Compound  Space group  System  Theory  Theoretical minimum vertical band gap [eV]  experiment
Mo2Se3Te  P3m1  -1% equibiaxial strain in (0001)  r2SCAN meta-GGA  1.272  Mo2Se3Te (alloy, P63/mmc): optical gap 1.42 eV (1 layer, photoluminescence peak)
Na2ZnSnO4  C2221  -  HSE06@PBE  3.411  -
NaMgBi  P4/nmm  -  PBE0  1.374  -
hafnium silicate  Ima2  uniaxial ε_[100] = +1%, ε⊥ = 0  HSE06@PBE  6.153  -
Hg2Cd2S3Se  P3m1  constrained to the Hg2Zn2S3Se lattice  mBJ  1.332  -
GaB2As3  P3m1  on the lattice of AlB2As3  HSE06 hybrid DFT  1.324  -
WMoSe4  -  nanosheet  HSE06@PBE  2.004  -
SnSi4Ge5  Cm  under uniaxial strain of -0.75% in the [010] direction  DFT (PBEsol)  0.479  -
Li8PtO6  R-3  at 10 GPa  DFT-LDA  2.380  -
Ge2SeTe  Pmn21  strained +1.12% in shear between [001] and [010]  HSE06@PBE  0.975  -
2H-silicon carbide  P63mc  under uniaxial strain of -1.5% in the [11-20] direction  HSE06@PBE  5.117  unstrained SiC (cubic, F-43m): smallest direct gap 6.0 eV (300 K)
Hf2Si3C5  P3m1  -  DFT (PBEsol)  1.244  -
h-boron nitride  -  uniaxial ε_[1-100] = +2%, ε⊥ = 0  HSE06@PBE  4.739  BN (hexagonal (layered), P63/mmc): smallest direct gap 6.42 eV (film, 300 K, photocurrent excitation spectroscopy)
In3Se2S  -  nanosheet, +1.5% equibiaxial in-plane strain  r2SCAN meta-GGA  1.820  -
ZnHgS2  P3m1  -  DFT (PBEsol)  0.386  -
PbFCl-type BaFBr  -  under uniaxial strain of +1.2% in the [110] direction  HSE06 hybrid DFT  6.067  unstrained BaFBr (P4/nmm): optical gap 7.6 eV (excitation spectrum threshold)
Ag2In2SeS3  C2  -  PBE0  1.985  -
Sr2AlTaO6  P4/mmm  -  HSE06@PBE  3.550  -
TiZrO4  P-4m2  -  GW (G0W0@PBE)  3.931  TiZrO4 (alloy, Pbcn): band gap 3.65 eV (diffuse reflectance at room temperature)
PtZrSe4  -  nanosheet  HSE06 hybrid DFT  1.113  -
Ge2N2O  Cmc21  -  HSE06@PBE  4.410  -
CsCu2Br3  Cmcm  -3.6% equibiaxial strain in (001)  PBE0+D4  4.065  unstrained CsCu2Br3 (Cmcm): optical gap 3.89 eV (powder, photoluminescence excitation peak at room temperature)
ZrSi2O6  C222  -  WC  5.420  -
sphalerite (zinc sulfide)  -  -  HSE06@PBE  3.153  band gap 3.6 eV (sphalerite, at Γ)